Simulation summary

According to HSE06, RbKAgO(NO₃) in Pca2₁, orthorhombic has a calculated minimum direct energy gap of 2.16 eV. At the r2SCAN level, Cu2Zn2O3 in P42/nmc shows a cell volume per atom of 13 Å^3/atom. At the r2SCAN level, Co₁₅Ni₂Pd in P3̄1m, trigonal shows a net spin moment of 1.6 μB per atom. According to r2SCAN, V₂(CN₂)N₂ in C2/m, monoclinic has a ΔHf of -0.6 eV atom⁻¹. At the BEEF-vdW level, Mg₅B₂ in P6̄m2, hexagonal (compare: mixture) shows a BEEF-vdW formation energy of -0.027 eV atom⁻¹, a σ(ΔEf) over the BEEF-vdW ensemble of 0.049 eV atom⁻¹, an ensemble uncertainty of the reaction energy for formation from the competing phases of 6 meV/atom and an ensemble probability of stability against decomposition into its competing phases of 0.00 %. At the r2SCAN+U level, NiCoV₂O₇ in Cc, monoclinic shows a calculated band-gap energy of 2.5 eV. According to HSE06, K3Mg2Mn4Zn6P9 in Cm has a calculated minimum direct energy gap of 1.42 eV. According to HSE06, Cu2TaIr3S8 in I-42m has a cell volume per atom of 17 Å^3/atom. According to the RPA on the volume (on r2SCAN's orbitals), CuAlTe2 in I-42d has a V0 (RPA) of 27.48 Å^3/atom. According to r2SCAN+rVV10, CuAgBi in P1̄, triclinic has a ΔHf of 0.0 eV atom⁻¹. According to PBEsol+DMFT at 600 K with a fixed double counting, paramagnetic, KCo₂N₂ in I4/mcm, tetragonal (double counting: fixed, bands: pbesol, kelvin: 600) has an energy gap from paramagnetic DMFT of 0.0 eV, a mass renormalisation factor within DMFT of 1.72, a linear specific-heat coefficient γ (DMFT, per f.u.) of 27.2 mJ/(mol K²), a maximum single-axis long-lived local moment of the paramagnetic phase from DMFT of 0.42 Bohr magnetons and a highest DMFT-calculated instantaneous local moment along the quantization axis of 1.60 Bohr magnetons. According to r2SCAN, GeW2O7 in P-1 has a ΔHf of -2.1 eV atom⁻¹. According to r2SCAN, La₂AlWN₅ in I4mm, tetragonal has a ΔHf of -1.2 eV atom⁻¹. At the r2SCAN+rVV10 level, the (33-1) surface of CdZn2TeSe2 in Cc shows a surface energy per unit area of 0.5 J/m². According to r2SCAN, calcium metagermanate perovskite in Pnma, orthorhombic has a cell volume per atom of 10 Å^3/atom. As measured, CaGeO3 (Pnma) has a volume of 10.32 Å³/atom (diffraction). At the PET-MAD, harmonic, on a structure that the potential relaxed and DFT didn't level, Zn₃O in P222₁, orthorhombic shows a frequency of the softest zone-centre optic mode with a machine-learning interatomic potential (negative when imaginary) of 9 1/cm, a highest zone-centre mode wavenumber from an ML force field neglecting LO/TO splitting of 569 1/cm, a lowest cell-doubling zone-boundary phonon frequency (MLIP, imaginary modes shown as negative) of -28 1/cm, an imaginary soft-mode frequency from an ML potential (most negative value, 0 if none) of -28 1/cm and a maximum phonon frequency (machine-learning potential) of 592 1/cm.